{"compound": "3R-MoS2", "space_group": "R3m", "system": "at 4 GPa", "measured": "MoS2 (R3m) at ambient pressure: volume = 17.68 Å³/atom (diffraction)", "method": "PET-MAD-S 1.6+D3(BJ) (machine-learned potential)", "V/N [Å³/atom]": 16.6}
{"compound": "Pt5Au", "space_group": "P4/mmm", "system": "at 10 GPa", "method": "EAM (force field)", "V/N [Å³/atom]": 15.4}
{"compound": "zinc-blende MgTe", "measured": "MgTe (P63mc): volume = 32.42 Å³/atom (diffraction)", "method": "DFT (PBEsol)", "V/N [Å³/atom]": 33.4}
{"compound": "ordered In0.5Ga0.5As0.75Sb0.25", "space_group": "P3m1", "system": "+1.6% uniaxial strain along [1-100]", "method": "PET-OMAD-S (machine-learned potential)", "V/N [Å³/atom]": 27.1}